crystal; space group; case; method; remark; volume per atom [Å³/atom]; experimental value
GeCl₂ (germanium(II) chloride); Pnma, No. 62; -; rVV10; doubtful: it relaxed to a cell whose proportions differ from the given one's by over 8%; 29.3; -
Cs₂LiBiCl₆; Fm3̄m, No. 225; -; WC; -; 29.0; -
CaMgAu₂; C2/m, No. 12; -; PET-OMat-S (machine-learned potential); -; 22.3; -
ordered Sr₂Al₀.₅Ga₁.₅O₅; Fmm2, No. 42; -; DFT-PBEsol; -; 13.2; -
tetragonal scheelite bismuth orthovanadate; I4₁/a, No. 88; +2% strain applied along the [001] axis; MACE-MPA-0 (machine-learned potential); -; 13.3; unstrained BiVO4 (Pbcn): volume = 13.51 Å³/atom (diffraction)
BaAuIn₃; I4mm, No. 107; ε_biax = -1% in the (110) plane; PET-MAD-S 1.6 (machine-learned potential); -; 27.6; -
RbKNaTiOF5; Imm2; -; SevenNet-l3i5 (machine-learned potential); -; 15.7; -
WZ aluminium arsenide; -; -1.2% strain applied along the [0001] axis; PET-MAD-S 1.6 (machine-learned potential); -; 22.8; unstrained AlAs (F-43m): volume = 22.67 Å³/atom (diffraction)
MgYScPt₂; I4̄m2, No. 119; ε_biax = +1.5% in the (001) plane; DFT-HSE06; -; 21.2; -
CaAg₄P₂; R3̄m, No. 166; -; DFT-PBEsol; -; 18.0; -
Ba₄Cd₂BiAs₃; Cm, No. 8; -; DFT-HSE06; -; 34.6; -
Zr₂W; C2/m, No. 12; -; DFT-PBEsol; -; 19.7; -
BaCu; R3̄m, No. 166; -; vdW-DF2; -; 37.3; -
Hg₆S₂Te₃Se; P1, No. 1; -; DFT-PBEsol; -; 30.2; -
AlSc₂Hf; P4/mmm, No. 123; -; PET-MAD-S 1.6 (machine-learned potential); -; 21.5; -
C54 TiSi2; Fddd; -2.4% uniaxial strain along [100]; HSEsol; -; 13.4; unstrained TiSi2 (Fddd): volume = 14.14 Å³/atom (diffraction)